DFT results

PBE+D3(BJ) run on TiSnS₄ (#164), -2.4% equibiaxial strain in (0001) finished: lowest zone-center optical phonon frequency (negative if imaginary) = 35.41 cm-1
optB88-vdW run on SnGe (F-43m) finished: volume = 30.8 Å^3/atom
SevenNet-0 (machine-learned potential) run on Na₂SeO (#157) finished: heat of formation = -0.97 eV atom⁻¹
PET-OMAD-S (machine-learned potential) run on cubic caesium antimonide, ε_[110] = +2.4%, uniaxial finished: E(ε) − E(0) = -0.951 meV per atom, uniaxial stress σ (positive in tension) = 0.168 GPa
GGA-PBEsol run on L12 PdFe₃ finished: magnetic moment = 2.11 μ_B/atom
GGA-PBEsol run on CdCl2 (Pnnm) finished: computed Eg (direct) = 2.716 eV [lab value: CdCl2 (R-3m): band gap 6.4 eV (single crystal, near-normal-incidence reflectance)]
SevenNet-l3i5 (machine-learned potential) run on PbAl₂TiO₆ (#155) (remark: without LO-TO splitting) finished: highest optical phonon frequency at Γ = 780 cm-1
PET-OMAD-S (machine-learned potential) run on PtNi₃Si₄ (#146), -4.5% equibiaxial strain in (0001) finished: E(ε) − E(0) = 23.48 meV per atom, ⟨σ∥⟩ (tension positive) = -6.429 GPa
GGA-PBEsol run on ordered W₀.₅Mo₀.₅O₂ (#113) finished: N(E) within ~0.4 eV of EF = 0.272 states/eV per atom
DFT-LDA run on Al₂NP (#156) finished: volume = 14.7 Å^3/atom
HSE06@PBE run on AlIn4GaS6, sheet, on the lattice of AlIn4GaSe6 (remark: doubtful) finished: EA = 4.72 eV
PET-OMat-S (machine-learned potential) run on NbWCrSi6 (I4mm) finished: single-crystal elastic constant C44 = 167.5 GPa, VRH Poisson's ratio = 0.198, longitudinal acoustic velocity (polycrystalline average) = 7.451 km s⁻¹, polycrystalline shear wave velocity = 4.572 km s⁻¹, Debye temperature derived from elastic moduli = 630.8 K